Al4S4TeSe (Imm2, orthorhombic) | r2SCAN | crystal density 2.920 g/cc | nearest-neighbor distance averaged over all atoms 2.312 Å | unit-cell edge length a 6.890 Å | lattice constant b 7.091 Å | c-axis length 10.31 Å | mean Al-site bond distance (CN = 4) 2.338 Å
Ga2AuLa3 (P4/mmm, tetragonal) | PBEsol | volume 25.5 Å³ per atom
bromellite (BeO) | vdW-DF3-opt2 | volume 6.9 Å³ per atom; vs experimental value: volume 6.90 Å³/atom (diffraction)
TiZrTe4 (P2/m, monoclinic), -3% [001] uniaxial strain, lateral dimensions fixed | optB88-vdW (remark: doubtful) | density of electronic states g(E) within roughly 0.2 eV on either side of the Fermi level 0.381 states/eV per atom
TiVTaS6 (P3m1) | HSE06+D3(BJ) | density of electronic states g(E) within roughly 0.2 eV on either side of the Fermi level 0.214 states/eV per atom | spin polarisation of the electronic states near the Fermi level 22.24 % | maximum atom-resolved spin moment 1.136 μB
Al2Ga2P2BiSb (Pmm2, orthorhombic) | r2SCAN | minimum optical phonon frequency ω_min at the Γ point (imaginary modes negative) 52.54 1/cm
ZnAuY4 (P4/mmm, tetragonal) | HSE06 (remark: without LO-TO splitting) | highest optical phonon frequency at Γ 148 1/cm
KSbTe2 (R3m, rhombohedral) | r2SCAN | electron band mass 0.16 m₀
AgCuNb (P63/mmc, hexagonal) | PBEsol | density of electronic states g(E) within roughly 0.4 eV on either side of the Fermi level 0.370 states/eV per atom | shear modulus (VRH average) 78.17 GPa | Young's modulus (Voigt–Reuss–Hill average) 203.6 GPa | max. Γ phonon freq. (computed cell) 250.8 1/cm | formation energy referenced to the P6/mmm phases of NbCu2 and NbAg2 28.60 meV per atom | VRH Poisson's ratio 0.302
chalcopyrite CuGaS2 (I-42d) | PBEsol | max. Γ phonon freq. (computed cell) 356.4 1/cm
Al6CuRu (Fm-3m, cubic) | PET-OMAD-S (machine-learned potential) | minimum optical phonon frequency ω_min at the Γ point (imaginary modes negative) 114.7 1/cm
GaAl5N5P (R3) | PBEsol | long-wavelength index of refraction (isotropic average) 2.409 | double refraction (n_e − n_o) 0.093
AlGa4TlP6 (P3m1, trigonal) | LDA (remark: doubtful) | electron band mass 0.26 m₀
Cd3MgS4 (Pmm2, orthorhombic) | r2SCAN | static dielectric constant κ 8.2
In3Ga (I4/mmm) | BEEF-vdW | density of electronic states g(E) within roughly 0.2 eV on either side of the Fermi level 0.513 states/eV per atom
MoCs2OBr5 (I4mm, tetragonal), lattice fixed to that of Cs2MoOCl5 | PBEsol+DMFT | largest long-lived d-shell local moment in the paramagnetic state 0.921 μB | largest instantaneous d-electron local moment 1.758 μB